Calculated properties

DFT (LDA) gives Mn₂Co₄GeSb [R3̄m] a lattice parameter along the a axis of 4.049 Å, a cell length c of 19.92 Å, a density ρ of 9.512 g cm⁻³, an average nearest-neighbor distance of 2.407 Å, a shortest bond length from Ge to its first coordination sphere of 2.402 Å and a maximum first-shell Ge–neighbour separation r_max of 2.462 Å.
DFT-PBE gives ordered In₀.₅Ga₀.₅AlO₃ [R3] a lattice parameter along the a axis of 5.083 Å, a cell length c of 13.58 Å, a density ρ of 5.485 g cm⁻³, an average nearest-neighbor distance of 1.939 Å, a shortest bond length from In to its first coordination sphere of 2.097 Å and a maximum first-shell In–neighbour separation r_max of 2.289 Å.
DFT-PBEsol gives CoNi₂Si₆ [Immm] a lattice parameter along the a axis of 3.784 Å, a length of lattice vector b of 5.332 Å, a cell length c of 11.35 Å, a density ρ of 5.002 g cm⁻³, an average nearest-neighbor distance of 2.303 Å and a shortest bond length from Ni to its first coordination sphere of 2.319 Å.
DFT-PBE gives TiB [Pnma] (+2% biaxial strain in the (100) plane) a lattice parameter along the a axis of 6.057 Å, a length of lattice vector b of 3.113 Å, a cell length c of 4.659 Å, a density ρ of 4.436 g cm⁻³, an average nearest-neighbor distance of 2.099 Å and a shortest bond length from Ti to its first coordination sphere of 2.366 Å. In experiments on TiB (Pnma), a = 6.14, b = 3.06, c = 4.57 Å (polycrystal, Debye-Scherrer X-ray powder diffraction, on the paper's own axes). In experiments on unstrained TiB (Pnma), the density is 4.52 g/cm³.
DFT-PBEsol gives Be₂YNbSi₂ [P3̄m1] (biaxial ε∥ = -2%, (0001) plane) a lattice parameter along the a axis of 3.648 Å, a cell length c of 7.419 Å, a density ρ of 4.970 g cm⁻³, an average nearest-neighbor distance of 2.330 Å, a shortest bond length from Y to its first coordination sphere of 2.893 Å and a maximum first-shell Y–neighbour separation r_max of 2.984 Å.
DFT-PBEsol gives ilmenite-type CoMnO₃ a lattice parameter along the a axis of 4.813 Å, a cell length c of 13.65 Å, a density ρ of 5.889 g cm⁻³, an average nearest-neighbor distance of 1.872 Å, a shortest bond length from O to its first coordination sphere of 1.858 Å and a maximum first-shell O–neighbour separation r_max of 2.112 Å. Experimentally, CoMnO3 (R-3) has a = 4.933, c = 13.71 Å (ilmenite, 298 K).
DFT-r2SCAN gives Ti₆AlSb [P6̄m2] (P = 7.5 GPa) a lattice parameter along the a axis of 5.706 Å, a cell length c of 4.615 Å, a density ρ of 5.562 g cm⁻³, an average nearest-neighbor distance of 2.832 Å and an average distance from the Al site to its 12 nearest neighbors of 2.840 Å.
DFT-PBE gives Li₂CdMn₃O₈ [R3̄m] (biaxial ε∥ = +3%, (112̄0) plane) a lattice parameter along the a axis of 5.907 Å, a cell length c of 17.06 Å, a density ρ of 4.139 g cm⁻³, an average nearest-neighbor distance of 1.930 Å, a shortest bond length from O to its first coordination sphere of 1.872 Å and a maximum first-shell O–neighbour separation r_max of 1.977 Å.